First-principles data

- Ba3Te4I2 [C2/c, #15]: r2SCAN+rVV10 E_form -1.6 eV/atom
- (111)-oriented silicon strained by −2% and fully capped with CN and CF3 groups in a 2:1 ratio: PBEsol ΔE_graft 0.379 eV per site
- ZrRhZn [Cmcm, #63], (010) facet: r2SCAN+rVV10 surface formation energy 2.0 J m-2
- Pb(AsF6)F3 [C2/c, #15]: an optimally tuned hybrid with spin-orbit coupling theoretical energy band gap 4.9 eV
- HfOs [Pm-3m], (110) surface: PET-MAD machine learning force field (MLFF) energy of nondissociative N2 adsorption at MLFF-relaxed geometries -1.30 eV
- NiPdO4 [P2/c, #13]: r2SCAN+rVV10 volume 10 Å3/atom
- Zr2Ga3Te [Cmcm, #63]: r2SCAN+rVV10 magnetization M 0.0 Bohr magnetons per atom
- MgHfPd [P4/nmm]: r2SCAN magnetization M 0.0 Bohr magnetons per atom
- BiOI [R-3m, #166], nonmagnetic calculation: r2SCAN+rVV10 volume 25 Å3/atom; vs lab value: BiOI (P4/nmm): volume = 24.34 Å³/atom (295 K, diffraction)
- SrMgF4 [Cmc21, #36]: r2SCAN E_form -4.0 eV/atom
- Sr3YInO6 [R-3c, #167]: r2SCAN theoretical energy band gap 3.9 eV
- TmIr2P2 [P4/nmm, #129]: r2SCAN volume 16 Å3/atom
- KZn3AlS5 [Pmn21, #31], nonmagnetic calculation: r2SCAN+rVV10 ρ_calc 3.30 g cm⁻³, cohesive energy of the solid 3.64 eV/atom
- SnO, doped with 10^17 cm⁻³ Na and 10^16 cm⁻³ Sb, grown at 450 °C with anion share 0: VASP (PBEsol with hybrid band edges) acceptor level above the valence band maximum 0.0606 eV
- CuGa5Te8 [P-42m], (001) surface: the study of adsorption in HSE06 (starting from r2SCAN+rVV10's structures) CO adsorption energy (HSE06) -0.51 eV
- CrVO4-type InPO4: r2SCANh magnetization M 0.0 Bohr magnetons per atom
- Si-face 3C-SiC(111) terminated with 2/3 ML CN and 1/3 ML As: PBEsol (remark: counted from the hydrogen-terminated face) induced surface stress -1.53 N/m
- CaBeSi [P63/mmc], (0001) surface: r2SCAN surface formation energy 1.3 J m-2
- TlIrS2 [R-3m, #166]: r2SCAN+rVV10 volume 20 Å3/atom
- Nb2CCl2 [R-3m, #166]: optB86b-vdW E_form -1.2 eV/atom
- Ag3Te2 [P4/nmm, #129], (113) facet: r2SCAN (remark: perhaps lowered by a distortion) surface formation energy 0.2 J m-2
- Ac2PbTe [R-3m, #166]: r2SCAN magnetization M 0.0 Bohr magnetons per atom
- Ca3Mg4Si4 [I4/mmm, #139]: r2SCAN volume 22 Å3/atom
- PbMgCl6 [R3]: r2SCAN+rVV10 magnetization M 0.0 Bohr magnetons per atom
- V5Pt [P-3m1, #164]: PBE volume 14 Å3/atom
- CsPt2Ga [R-3m, #166], (0001) facet: PBE surface formation energy 0.3 J m-2
- Y2TeS2 [Immm, #71], H at an interstitial site (H_i): the study of a defect in HSE06 (on r2SCAN's structures) donor level below the CBM (HSE06) 1.10 eV, acceptor transition level of the defect above the valence band maximum (HSE06) 1.52 eV, HSE06 depth of the defect's deepest level from the nearer band edge 1.10 eV
- LaPtIn [P-62m, #189], (11-21) facet: RPBE dissociative adsorption barrier of gas-phase H2 (RPBE) 0.17 eV, H2 dissociation TS energy (RPBE) 0.17 eV, RPBE dissociative adsorption energy of H2 (adjacent fragments) -0.23 eV
- Cd2OF2 [P-3m1]: r2SCAN electronic dielectric permittivity ε_el (r2SCAN meta-GGA) 3.93
- cristobalite-type BPO4: GW (G0W0 from r2SCAN) theoretical energy band gap 11.3 eV
- K2Be3S4 [P-4m2, #115], P substituting for S (P_S): r2SCAN+rVV10, against HSE06's band edges dopant acceptor level above the valence band maximum 1.20 eV, trap depth of the deepest defect level, relative to the nearest band edge 1.20 eV
- CuAlS2 [Cm]: HSE06+D3 theoretical lowest direct bandgap 2.31 eV, ρ_calc 3.58 g cm⁻³, decomposition energy (negative if stable) 62 meV per atom; vs lab value: CuAlS2 (chalcopyrite, I-42d): band gap = 3.49 eV, density = 3.47 g/cm³